{"compound": "PtPdSi₂", "space_group": "Pmn2₁, No. 31", "system": "(100) facet, 3.6 Å film", "method": "DFT (PBEsol)", "vacuum work function [eV]": 4.93}
{"compound": "Pb₂SSe", "space_group": "R3̄m, No. 166", "experimental value": "PbS0.5Se0.5 (alloy, Fm-3m): band gap 0.33 eV (300 K)", "method": "HSE03", "calculated largest energy gap near the Fermi level [eV]": 0.589, "calculated E_LUMO − E_HOMO [eV]": 0.589}
{"compound": "beta-InSe", "system": "atomically thin sheet, 3 layers", "method": "PBE+D3(BJ)", "ionization potential (IP) [eV]": 5.52}
{"compound": "CuAl", "space_group": "P4/mmm", "method": "RPBE+D3", "N(E) within ~0.2 eV of E_F [states/eV per atom]": 0.346}
{"compound": "Ge₃Si", "space_group": "P6₃mc, No. 186", "system": "(101̄0) facet, 13.9 Å film, hydrogen-capped", "method": "HSE06@PBE", "ionization potential (IP) [eV]": 4.70}
{"compound": "In₂TeS", "space_group": "Pmn2₁, No. 31", "system": "(100) facet, 6.3 Å film", "method": "PET-MAD-S 1.6+D3(BJ) (machine-learned potential)", "specific surface energy [J/m²]": 0.67}
{"compound": "ScBS₃", "space_group": "R3̄c, No. 167", "method": "DFT (PBE)", "V/N [Å³/atom]": 19.5}
{"compound": "CrSiTe₃", "space_group": "R3̄, No. 148", "system": "atomically thin sheet, 2 layers", "method": "HSEsol", "ionization potential (IP) [eV]": 5.41}
{"compound": "CrCo", "system": "(110) slab, about 9 Å thick ({100} on the underlying cubic axes)", "method": "DFT (PBE)", "N(E) within ~0.2 eV of E_F [states/eV per atom]": 1.286}
{"compound": "Cd₂SSe", "space_group": "P3m1, No. 156", "system": "(112̄0) facet, 4.3 Å film", "method": "DFT (PBE)", "electron affinity [eV]": 3.80}
{"compound": "TiMoS4", "space_group": "P-6m2", "system": "neutral S vacancy (next to 3 Ti), 24-atom cell", "method": "r²SCAN+D3(BJ)", "remark": "doubtful", "N(E) within ~0.4 eV of E_F [states/eV per atom]": 0.198}
{"compound": "Mn₂Fe₃", "space_group": "Immm, No. 71", "method": "MEAM (force field)", "VRH shear modulus G [GPa]": 44.39, "Hill-averaged Young's modulus [GPa]": 121.2}